DFT results

Crystal; Symmetry; Case; Method; Remark; Result; expt.
alpha-titanium; P63/mmc; (0001) surface plane, 9.2 Å film; PBE; -; computed electronic band gap 0.00 eV; bulk Ti (P63/mmc): band gap = 0 eV (a metal, no gap)
trigonal ordered In0.5Ga0.5Sb; P3m1; cadmium substitutional on indium (CdIn), 1 in 9; LDA; -; substitution energy E_sub 0.43 eV; -
AlSb (aluminum antimonide); -; film with its surfaces parallel to the (110) planes, about 13 Å thick, with N for the outermost Sb; PBEsol; -; computed electronic band gap 0.00 eV; -
A15 Nb3Al; Pm-3n; -; WC; -; electronic density of states near the Fermi level (within about 0.4 eV) 1.308 states/eV per atom; -
AgAl; P3m1; neutral H interstitial, 32-atom cell; rev-vdW-DF2; -; electronic density of states near the Fermi level (within about 0.4 eV) 0.327 states/eV per atom; -
tetragonal indium monotelluride; I4/mcm; bromine substitutional on tellurium (BrTe), 25% Br; r2SCAN; -; computed HOMO-LUMO energy gap ΔE_HL 0.000 eV; -
monoclinic CsH2AsO4 (CDA); P21/m; -; PBEsol; -; volume 15.4 Å³ per atom; CsH2AsO4 (Fdd2): volume = 15.72 Å³/atom (diffraction)
tetragonal Ti2ZrCN2; I4/mmm; -; LDA; -; electronic density of states near the Fermi level (within about 0.4 eV) 0.371 states/eV per atom; -
GeSe2; I-42d; neutral Ge-on-Se antisite, 24-atom cell, Se-rich; vdW-DF-cx; doubtful: it includes the strain energy of another functional's geometry; formation enthalpy 1.88 eV; -
tetragonal BaSrCa2Ti4O12; I4/mmm; -; PBE; -; formation energy -3.09 eV/atom; -
rhombohedral NaTiAsCl; R3m; (11-20) surface plane, 7.0 Å film; LDA; -; electron affinity (EA) 3.34 eV; -
Co2AlPb2; P-3m1; (10-10) surface, 6.9 Å film; RPBE; -; WF 3.41 eV; -